{"formula": "MgZn3Se2Te2", "sg": "Amm2", "xc": "DFT-LDA", "harmonic mean of the directional hole effective masses [m0]": 0.224}
{"formula": "VMoSSe3", "sg": "P3m1", "xc": "DFT-LDA", "magnetic moment [μ_B/atom]": 0.13}
{"formula": "Mg₃HgTe₄", "sg": "#215", "xc": "WC", "volume per atom [Å³ per atom]": 33.7}
{"formula": "RbK₂ReO₄", "sg": "#82", "case": "(001) plane strained biaxially by +0.8%", "xc": "SevenNet-0 (machine-learned potential)", "remark": "without LO-TO splitting", "highest Γ-point phonon frequency [cm-1]": 752}
{"formula": "MgK₂ZnH₄F₂", "sg": "#139", "xc": "r2SCAN+D4", "remark": "doubtful: the cell and its end members may not have kept one structure", "E_mix (ref. MgK₂ZnF₆ and MgK₂ZnH₆, both Fm-3m) [meV/atom]": -4.503}
{"formula": "Sc₃PS₂", "sg": "#12", "xc": "DFT (r2SCAN)", "unit-cell parameter a [Å]": 6.429, "unit-cell parameter b [Å]": 3.714, "c [Å]": 9.092, "ρ [g cm⁻³]": 3.518, "average distance from each atom to its closest neighbor [Å]": 2.606, "average distance between P and its 6 nearest neighbours [Å]": 2.598}
{"formula": "W₃MoSi₈", "sg": "#123", "xc": "WC", "density of electronic states g(E) within roughly 0.4 eV on either side of the Fermi level [states/eV per atom]": 0.113}
{"formula": "MgLaScCd", "sg": "F-43m", "case": "-1% uniaxial strain along [100]", "xc": "hybrid DFT (HSE06)", "volume per atom [Å³ per atom]": 26.7}
{"formula": "SrPtGe₃", "sg": "#107", "case": "uniaxial strain ∥ [001]: +2.4%", "xc": "DFT (r2SCAN)", "remark": "without LO-TO splitting", "highest Γ-point phonon frequency [cm-1]": 221}
{"formula": "AcKSe2", "sg": "R-3m", "case": "-2% biaxial strain in the (0001) plane", "xc": "DFT (PBEsol)", "volume per atom [Å³ per atom]": 32.7}
{"formula": "Sc2Al2AsS3", "sg": "Imm2", "xc": "PET-OMAD-S (machine-learned potential)", "volume per atom [Å³ per atom]": 17.8}
{"formula": "Sr4As", "sg": "Pm-3m", "xc": "HISS+SOC", "volume per atom [Å³ per atom]": 47.9}
{"formula": "Cd3Zn2S3Se2", "sg": "R3m", "xc": "hybrid DFT (HSE06)", "me* [m0]": 0.15}
{"formula": "Ba₂Cu₂STeSe", "sg": "#8", "case": "+2% biaxial strain in (001), no Poisson relaxation", "xc": "PET-MAD-S 1.6 (machine-learned potential)", "strain energy per atom [meV/atom]": 6.381, "average in-plane stress (σxx + σyy)/2 (tensile > 0) [GPa]": 1.891}
{"formula": "CaClI", "sg": "#12", "xc": "PBE0", "theoretical minimum vertical band gap [eV]": 6.291}
{"formula": "Sr₂AlO₃H", "sg": "#107", "xc": "DFT (r2SCAN)", "remark": "without LO-TO splitting", "highest Γ-point phonon frequency [cm-1]": 950}
{"formula": "4H-zinc(II) sulfide", "sg": "#186", "case": "uniaxial strain ∥ [0001]: -0.8%", "experiment": "unstrained ZnS (4-layer polytype, P63mc): volume 19.81 Å³/atom (diffraction)", "xc": "PET-OMAD-S (machine-learned potential)", "volume per atom [Å³ per atom]": 19.1}
{"formula": "YNiAs", "sg": "#194", "xc": "hybrid DFT (HSE06)", "theoretical Eg [eV]": 0.00}
{"formula": "Fe7Al2", "sg": "P-3m1", "case": "+1.2% biaxial strain in the (0001) plane", "xc": "r2SCAN-L", "volume per atom [Å³ per atom]": 12.1}
{"formula": "ZnSiN2", "sg": "R-3m", "case": "+0.8% uniaxial strain along [0001]", "xc": "mBJ", "me* [m0]": 0.47}
{"formula": "SrAgP", "sg": "#194", "xc": "DFT (PBEsol)", "remark": "without LO-TO splitting", "highest Γ-point phonon frequency [cm-1]": 254}
{"formula": "SiSe2", "sg": "I-42d", "experiment": "SiSe2 (Ibam): volume 28.25 Å³/atom (diffraction)", "xc": "DFT (PBEsol)", "volume per atom [Å³ per atom]": 25.4}
{"formula": "Ba₂CuAu", "sg": "#194", "xc": "PET-OMAD-S (machine-learned potential)", "incompressibility [GPa]": 23}
{"formula": "Ir₃Au", "sg": "#65", "case": "same cell size and shape as Pt₃Au", "xc": "DFT (PBEsol)", "remark": "doubtful", "average electron speed at the Fermi level [10⁵ m/s]": 3.238}